DFT results

| crystal | symmetry | method | result | experimental value |
|---|---|---|---|---|
| La₂NF₂ | P3̄m1 | r2SCAN+rVV10 | interband ε2 (3 eV) 1.5; interband ε2 (5 eV) 3.8 | - |
| (C3H5ON2)(NO3) | Cc | r2SCAN+rVV10 | energy of formation -0.3 eV per atom | - |
| LaBiSb | Cmce | r2SCAN+rVV10 | field gradient Vzz (La) 4.99 ×10²¹ V/m²; field gradient's asymmetry (La) 0.55; quadrupole coupling size (La) 24.8 MHz; highest NQR line (La) 5.15 MHz; field gradient Vzz (Bi) -91.3 ×10²¹ V/m²; field gradient's asymmetry (Bi) 0.01 | - |
| Ta₂Ni₃S₈ | Pbam | DFT-HSE06 | computed least direct gap 1.25 eV; computed band gap with spin-orbit coupling 1.09 eV; computed least direct gap with spin-orbit coupling 1.25 eV | - |
| C₈H₁₄O₄ | P2₁/c | r2SCAN+rVV10 | nearest neighbours (C–H) 1.09 Å; nearest neighbours (C–O) 1.21 Å | - |
| ScRhPdAl | F4̄3m | DFT-r2SCAN | mean Bader charge (Sc) 1.61 e; mean Bader charge (Rh) -1.69 e; mean Bader charge (Pd) -1.38 e; mean Bader charge (Al) 1.46 e | - |
| cubic CaMn₇O₁₂ | - | r2SCAN+U | shear modulus 79.5 GPa; Young's modulus 210 GPa; Poisson ratio 0.32; density 5.08 g/cm³; hydrostatic bulk modulus 198 GPa; universal anisotropy index 0.06 | CaMn7O12 (rhombohedral quadruple perovskite, R-3): bulk modulus 190 GPa (single crystal, 300 K, high-pressure single-crystal XRD) |
| Sr₃Cu₂Ge₃ | Cmcm | DFT-r2SCAN | colour CIELAB (L*) 73; colour CIELAB (a*) -4; colour CIELAB (b*) 4; colour CIELAB (C*) 5 | - |